First-principles data

Ge3Si3N8 in Imm2 / PET-MAD-S 1.6 (machine-learned potential) / formation energy: -0.58 eV per atom
Ga2PAs in P3m1, (11-20) surface, slab thickness = 7.9 Å / r²SCAN (remark: doubtful: it includes the strain energy of another functional's geometry) / surface energy: 0.68 J/m²
α-alumina, neutral aluminum monovacancy, 40-atom cell, O-rich growth conditions / GGA-PBE / formation energy: 4.11 eV
cesium chromium sulfide CsCrS2 in R-3m, (11-20) surface, slab thickness = 5.5 Å / r²SCAN / ionization energy: 3.10 eV
gallium phosphide, neutral gallium monovacancy, 32 atoms per supercell / GGA-PBEsol / mean outward shift of the defect site's first shell of neighbours: -0.153 Å / largest shift of a host atom: 0.153 Å
Si6C5Ge in P1 / GGA-PBEsol / density of states within about 0.4 eV of the Fermi level: 0.081 states/eV per atom
Sn2VTaS6TeSe in P3m1 / rVV10 (remark: doubtful: the cell and its end members may not have kept one structure) / energy of mixing from Ta2Sn2S6TeSe and V2Sn2S6TeSe in the P3m1 structure: -14.38 meV/atom
intermetallic AgIn in P-6m2, (11-20) surface, slab thickness = 11.1 Å / GGA-PBEsol / work function: 4.06 eV
lead tin iodide PbSnI6 in R3 / PET-OMAD-S+D3(BJ) (machine-learned potential) / volume: 36.7 Å³ per atom
Ga4Sb3As in P-43m / GGA-PBE / bulk modulus: 48 GPa
ZrN, (10-10) film, about 11 Å thick, with As for the outermost N / GGA-PBE / theoretical band gap: 0.00 eV
KLiTi4O8 in F-43m, neutral O interstitial, 28-atom cell, from the pure elements / GGA-PBE / formation energy: -3.44 eV
PdSe in P63/mmc, (11-20) surface, 5.7 Å film / BLYP (remark: doubtful: it includes the strain energy of another functional's geometry) / surface energy: 0.21 J/m²
potassium nickel selenide KNi2Se2 in I4/mmm / MACE-MPA-0 (machine-learned potential) / volume: 19.8 Å³ per atom; vs expt.: volume 20.49 Å³/atom (diffraction)
L12 Ni3Cu / WC (remark: doubtful: it includes the strain energy of another functional's geometry) / energy of mixing from Ni and Cu in the Fm-3m structure: 47.63 meV/atom
cesium rubidium copper oxide CsRbCu2O4 in Amm2, (010) surface, slab thickness = 7.6 Å / GGA-PBEsol / ionization energy: 3.68 eV
YCI, neutral iodine monovacancy in a sheet, 24 atoms per supercell / r²SCAN (remark: doubtful) / work function: 3.97 eV
rhombohedral perovskite AlBiO3 / GGA-PBE / volume: 11.4 Å³ per atom
Bi2BrI3Cl2, ultrathin sheet / PBE+D3(BJ) (remark: doubtful) / ionization energy: 6.77 eV
α-tantalum hemicarbide, (10-10) surface, slab thickness = 13.4 Å / r²SCAN / work function: 3.69 eV
cubic perovskite strontium titanate / GGA-PBEsol / shear modulus (Hill average): 117.6 GPa / Young's modulus (Hill average): 291.3 GPa / elastic constant C11: 350.1 GPa / elastic constant C12: 103.7 GPa / elastic constant C44: 114.0 GPa / Poisson's ratio (Hill average): 0.239; vs expt.: shear modulus 116.8 GPa, Young's modulus 285 GPa, C11 318 GPa (single crystal), C12 102 GPa (single crystal), C44 121.5 GPa (single crystal, 300 K), Poisson's ratio 0.232 (bulk)
tungsten molybdenum nitride WMoN2 in P6_3/mmc / PET-MAD-S 1.6 (machine-learned potential) / elastic constant C44: 163.3 GPa
tantalum niobium tungsten oxide TaNbW2O8 in Cmmm, (010) surface, slab thickness = 3.5 Å / DFT-LDA / density of states within about 0.2 eV of the Fermi level: 0.526 states/eV per atom
PtSSe in P21/m, sheet, 2 layers / r²SCAN / ionization energy: 5.61 eV
tungsten molybdenum sulfide WMoS4, neutral molybdenum antisite on the tungsten site in a sheet, 36 atoms per supercell / GGA-PBE / height between the outermost atoms: 3.133 Å / mean outward shift of the defect site's first shell of neighbours: 0.000 Å / largest shift of a host atom: 0.005 Å
tantalum diphosphide in I4/mmm, neutral interstitial boron, 27-atom cell, P-rich growth conditions / GGA-PBE / formation energy: 2.83 eV
In3AlAsSb3 in R3m / GGA-PBE (remark: doubtful: the gap is so narrow that the bands may be crossed or inverted) / theoretical band gap: 0.10 eV
magnesium oxide / PBE+D3(BJ) / shear modulus (Hill average): 135.5 GPa / Young's modulus (Hill average): 314.9 GPa / elastic constant C11: 319.4 GPa / elastic constant C12: 73.22 GPa / elastic constant C44: 144.4 GPa / Poisson's ratio (Hill average): 0.162; vs expt.: shear modulus 130.8 GPa, Young's modulus 310 GPa (at room temperature, on a single crystal), C11 297.8 GPa (periclase, single crystal, 298 K), C12 93 GPa (cubic), C44 155.7 GPa (rocksalt, quoted experiment), Poisson's ratio 0.18 (cubic)
niobium tungsten molybdenum sulfide NbWMoS6 in Cm / vdW-DF-C09 / theoretical band gap: 0.00 eV
2H-SnS2 in P-3m1, sheet, 1 layer / rev-vdW-DF2 / electron affinity: 5.44 eV; vs expt.: SnS2 (P-3m1): electron affinity 4.24 eV
GST124 in R-3m, (10-11) surface, slab thickness = 11.3 Å / GGA-PBEsol / work function: 4.80 eV
magnesium zinc oxide Mg3ZnO4 in Pm-3m / rigid-ion Morse (force field) / elastic Debye temperature: 753.9 K